CsAg3Se2 (C2/m): calculated and measured properties

Volume: lab: 26.02 Å³/atom (diffraction) | calculated: PET-OMat-S (machine-learned potential) 27.23 Å³/atom; r²SCAN+rVV10 25.58 Å³/atom; r²SCANh 26.51 Å³/atom; CHGNet 0.3.0 (machine-learned potential) 27.46 Å³/atom; HSE06 27 Å³/atom; PBEsol 24.96 Å³/atom; the RPA on the volume (on r²SCAN's orbitals) 25.65 Å³/atom; r2SCAN 26.45 Å³/atom; PBE 27.18 Å³/atom